Within r²SCAN+rVV10, TlRaO₂Br [No. 63] is found to have a V/N of 25 Å³/atom.

CaZnFe4O8 [R3m] was studied in r²SCAN, where its magnetic moment equals 0.7 μB/atom.

LiAuF₂ [No. 132] was studied in r²SCAN, where its formation enthalpy equals -1.9 eV/atom.

Within r²SCAN, SrCoMnThO₆ [No. 2] is found to have a calculated electronic band gap of 1.0 eV.

Within r²SCAN, Y₂InS₄ [No. 227] is found to have a mass density of 3.84 g/cm³, an E_hull (compound itself excluded from the hull) of 81 meV/atom, an E_coh per atom of 5.05 eV/atom and a DOS(EF) of 0.40 per eV per atom.

Within r²SCAN+rVV10, LiBiTe₂ [No. 227] is found to have a magnetic moment of 0.0 μB/atom.

CaO2 [Cmce] (no spin) was studied in r²SCAN, where its calculated direct band gap equals 3.80 eV.

UAsSe [No. 129] was studied in GGA-PBE, where its V/N equals 22 Å³/atom. When it is measured, the volume is 22.11 Å³/atom (diffraction).

Within DD-r²SCANH with spin-orbit coupling, RbLaS₂ [No. 166] is found to have an excess of the smallest direct bandgap over the fundamental bandgap at the DD-r2SCANH level of 0.25 eV.

Mn2PO3N [Cm] was studied in r²SCAN+rVV10, where its largest local moment equals 3.93 μB, its volume magnetization μ0M equals 0.00 T and its lowest energy among non-FM spin configurations, referenced to FM equals -103 meV per magnetic atom.

Within r²SCAN, LiRhBe [No. 129] is found to have a magnetic moment of 0.0 μB/atom.

Within r²SCAN+U, LiV₃O₄ [No. 47] is found to have a magnetic moment of 0.0 μB/atom.

Within r²SCAN, CaCu5-type lanthanum pentanickel is found to have a mass density of 8.56 g/cm³, an E_hull (compound itself excluded from the hull) of -42 meV/atom, an E_coh per atom of 4.77 eV/atom and a DOS(EF) of 0.70 per eV per atom. Experiment gives LaNi5 (P6/mmm) a density of 8.3 g/cm³.

Within r²SCAN, LuNiGa2 [Cmcm] is found to have a V/N of 16 Å³/atom.

Within r²SCANh, LiCuZnS₂ [No. 156] is found to have a V/N of 17 Å³/atom.

LaAuSeS [No. 57] was studied in HSE, where its calculated electronic band gap equals 1.9 eV.

Within HSE, Sc₂ICl₂ [No. 12] is found to have a calculated direct band gap of 1.11 eV.

Within r²SCAN, Ni₃PdZn₂B₂ [No. 8] (ISPIN = 1) is found to have a V/N of 11 Å³/atom.

Ti₂MoZn [No. 225] was studied in GGA-PBEsol, where its calculated electronic band gap equals 0.0 eV.

Within r²SCAN+U fit to orders, Monte Carlo, RbMo₂F₇ [No. 225] (transition: Néel) is found to have a Néel temperature TN from a fit to the energies of magnetic orderings of 254 K.

Co₂NiAl₄ [No. 123] was studied in r²SCAN, where its mass density equals 5.22 g/cm³, its E_hull (compound itself excluded from the hull) equals 71 meV/atom, its E_coh per atom equals 4.55 eV/atom and its DOS(EF) equals 0.41 per eV per atom.

Within r²SCAN, MnPS₄ [No. 82] is found to have a V/N of 23 Å³/atom.

PaAl₃ [No. 139] was studied in r²SCAN, where its magnetic moment equals 0.0 μB/atom.

Rh3Pt [I4/mmm] was studied in r²SCAN, where its magnetic moment equals 0.0 μB/atom.